DFT-LDA gives a Pb dopant on an In site (4-fold site) in InTe-I (1/16 substitution) (remark: doubtful: the moment doesn't fit the electron count, so bands are partly filled on this k-mesh) a net spin moment of the cell of 0.746 μB and a largest spin moment on one atom of 0.134 μB.
r²SCAN predicts that a neutral Zr vacancy in C14 ZrAl2 (Al-rich case, periodic cell with 36 atoms) (remark: doubtful: the reference from which the result counts may be unsound) has a formation energy of 1.34 eV.
PET-MAD-S 1.6+D3(BJ) (machine-learned potential) predicts that a two-dimensional (2D) nanosheet of Hf2ZrSe6 [C2/m, monoclinic] (2L) has a cleavage energy of 0.34 J/m2.
HSE06@PBE predicts that Ge2SSe [P21/m, monoclinic] has a theoretical smallest direct gap of 1.720 eV. Experimentally, Ge2SSe (alloy, Pnma) has a smallest direct gap of 1.38 eV (polarised absorption and photoreflectance).
GFN1-xTB (tight binding) predicts that a neutral Ge interstitial in Ge3C [P3m1, trigonal] (32 atoms per supercell) has a density of states within about 0.4 eV of the Fermi level of 0.169 states/eV per atom.
r²SCAN gives a neutral Ti vacancy in TiTaSi2 [P-6m2, hexagonal] (36 atoms per supercell) a mean outward shift of the defect site's first shell of neighbours of -0.072 Å and a largest shift of a host atom of 0.126 Å.
GGA-PBE gives a (1 1 0)-oriented surface of MgO (4.5-Å-thick slab) an electron affinity of 3.08 eV. In the lab, MgO (Fm-3m) shows an electron affinity of 1 eV.
GGA-PBE predicts that an Y dopant on a Ba site in BaSrZn2Ge2 [P-6m2, hexagonal] (1/4 substitution) has a density of states within about 0.4 eV of the Fermi level of 0.429 states/eV per atom.
revPBE+D3(BJ) predicts that Cd5HgS3Te2Se [Pm, monoclinic] has a hole mass (harmonic mean over directions) of 0.174 m_e and an energy of mixing from Cd5HgS3Te3 and Cd5HgS3Se3 in the Pm structure of 1.721 meV/atom.
rev-vdW-DF2 predicts that neutral antisite Mo on the Se sublattice (next to 3 Mo) in WMoSe4 [P-6m2, hexagonal] (24-atom host supercell, chemical potentials taken from the elemental phases) has a formation energy of 4.96 eV.
rev-vdW-DF2 gives a (11-20)-oriented surface of MoP [P-6m2, hexagonal] (9.6-Å-thick slab) a work function of 4.79 eV.
PBEsol+D3(BJ) gives bcc Na a volume of 32.6 Å³/atom. Experimentally, Na (Im-3m) has a volume of 37.98 Å³/atom (78 K, diffraction).